Calculated properties

Q: What does r2SCAN meta-GGA give for TiTa2O6 (P42/mnm) (no spin)?
A: The computed E_gap is 0.00 eV.

Q: What does HSE06 hybrid DFT give for the beryllium palladium sulfide BePd₂S₃ (P4̄m2)?
A: The computed E_gap is 1.39 eV.

Q: What does r2SCAN meta-GGA give for Ta₅Mg₂Li₆Sb₅O₃₀ (P1)?
A: The computed E_gap is 3.76 eV.

Q: What does HSE06 hybrid DFT give for Al₂Si₂O₇ (P1̄)?
A: The computed E_gap is 7.02 eV.

Q: What does HSE06+D3 give for Hg₂AsI (I4̄2d)?
A: The computed E_gap is 0.64 eV.

Q: What does HSE06 hybrid DFT give for gamma′-GaSe?
A: The computed E_gap is 2.13 eV.
Experiment gives GaSe (phase not stated) a band gap of 2.05 eV (298 K).

Task: estimate the r2SCAN meta-GGA result for Ba₂Si₅N₈ (Pmn2₁).
Answer: computed E_gap 3.34 eV
Experiment gives it an optical gap of 4.0 eV (reflection spectrum).

Q: What does r2SCAN+U give for the tantalum vanadium oxide TaVO₄ (I4₁md)?
A: The computed E_gap is 1.02 eV.

Q: What does GW (G0W0 from r2SCAN) give for the neodymium zirconium oxide Nd₂Zr₃O₉ (P1̄) (start: r²SCAN) (remark: 4f levels left out)?
A: The computed E_gap is 5.63 eV.

Q: What does HSE06 hybrid DFT give for ZnWO4 (P2/c)?
A: The computed E_gap is 4.41 eV.

Task: estimate the r2SCAN meta-GGA result for RuLa₄CI₂ (P3̄m1).
Answer: computed E_gap 0.00 eV

Task: estimate the HSE06 hybrid DFT result for the copper cadmium platinum oxide CuCdPtO₄ (P2/m).
Answer: computed E_gap 1.42 eV

Q: What does HSE06 hybrid DFT give for the magnesium gold oxide MgAu₂O₄ (C2/c)?
A: The computed E_gap is 2.83 eV.

Task: estimate the r2SCAN meta-GGA result for ScGeTe₃ (R3̄).
Answer: computed E_gap 0.77 eV

Task: estimate the PBE0 result for TiSrSiO₅ (C2/c).
Answer: computed E_gap 5.33 eV

Task: estimate the HSE06 hybrid DFT result for As₂O₂S (P1).
Answer: computed E_gap 3.42 eV

Task: estimate the HSEsol result for BaBiScHfS6 (Pc).
Answer: computed E_gap 2.07 eV

Q: What does DD-r2SCANH with spin-orbit coupling give for LiInSe2 (Fd-3m)?
A: The computed E_gap is 1.96 eV.
In the lab, LiInSe2 (Pna21) shows a band gap of 2.85 eV.

Task: estimate the r2SCAN meta-GGA result for intermetallic Nb₂Cu (P4/nmm).
Answer: computed E_gap 0.00 eV

Q: What does HSE06 hybrid DFT give for W5Ir2B14 (Cmcm)?
A: The computed E_gap is 0.00 eV.

Q: What does r2SCAN+rVV10 give for NaBi3S5 (P-1)?
A: The computed E_gap is 1.55 eV.

Task: estimate the HSE06 hybrid DFT result for r-BN (R3m).
Answer: computed E_gap 5.44 eV
Experiment gives it an optical gap of 5.95 eV (3-layer polytype, 8 K, micro-photoluminescence).

Task: estimate the HSE06 hybrid DFT result for Ac₂SrH₄S₂ (I4/mmm).
Answer: computed E_gap 2.24 eV

Task: estimate the HSE06 hybrid DFT result for the lead sulfide PbS₂ (P2).
Answer: computed E_gap 1.32 eV

Q: What does HSE06 hybrid DFT give for tetragonal YOCl (P4/nmm)?
A: The computed E_gap is 6.49 eV.

Q: What does HSE06 hybrid DFT give for the molybdenum oxide MoO₃ (R3m)?
A: The computed E_gap is 3.34 eV.
In experiments on MoO3 (α), the band gap is 3.0 eV (approximate, reported values vary from 2.7 to 3.2 eV).

Q: What does HSE06 hybrid DFT give for PtCo₆TiHf₆CaSb₇As (R3m)?
A: The computed E_gap is 0.42 eV.

Q: What does G0W0 with spin-orbit coupling give for B₄As₃P (Pmn2₁)?
A: The computed E_gap is 1.85 eV.

Task: estimate the HSE06 hybrid DFT result for La3AgIn2Se8 (Pmc21).
Answer: computed E_gap 1.37 eV

Q: What does r2SCAN+U give for the copper magnesium oxide CuMg₉O₁₀ (C2/m)?
A: The computed E_gap is 1.66 eV.

Q: What does HSE06 hybrid DFT give for the magnesium cadmium antimonide Mg₃CdSb₈ (C222)?
A: The computed E_gap is 1.31 eV.

Q: What does HSE06 with spin-orbit coupling give for ReAsSe (Pmn2₁)?
A: The computed E_gap is 0.08 eV.